formula  symmetry  case  functional  volume [Å³ per atom]  measured
monoclinic PbSiGe$_{2}$  #12  +2% strain applied along the [010] axis  HSE06  26.3  -
trigonal MgZn$_{3}$Se$_{3}$Te  #156  -  r²SCAN  25.1  -
SiSn  P63mc  -  PBEsol  26.9  -
Cd2Zn2STe2Se  Pm  -  BEEF-vdW  29.3  -
Cu3AsSe3S  R3m  -  LDA  19.7  -
K2WO4  Fd-3m  -  LDA  16.4  K2WO4 (C2/m): volume = 18.36 Å³/atom (diffraction)
cubic Ni$_{4}$Mg$_{3}$In$_{5}$  #215  -  HISS  19.0  -
Ti5WSb2  P-4m2  -  r²SCAN  17.2  -
Mg2NiAu4  I4/mmm  -  PET-OMat-S (machine-learned potential)  17.8  -
tetragonal Hg$_{2}$BrI  #101  -  rVV10  33.8  -
ordered HgS0.25Se0.25Te0.5  No. 38  -  r2SCAN+SOC  31.2  -
orthorhombic TiV$_{3}$Rh$_{2}$Pt$_{2}$  #69  -  HSE06  13.8  -
gamma-TaNO  -  -1.5% strain applied along the [001] axis  PBEsol  13.3  unstrained TaNO (C2/m): volume = 13.51 Å³/atom (diffraction)
monoclinic ZrTiSe$_{4}$  #10  -  LDA  21.6  volume = 23.13 Å³/atom (diffraction)
orthorhombic WAl$_{2}$  #63  -  optB88-vdW  15.3  -
orthorhombic Cu$_{2}$CdSiSe$_{2}$Te$_{2}$  #42  -  PET-MAD-S 1.6+D3(BJ) (machine-learned potential)  24.7  -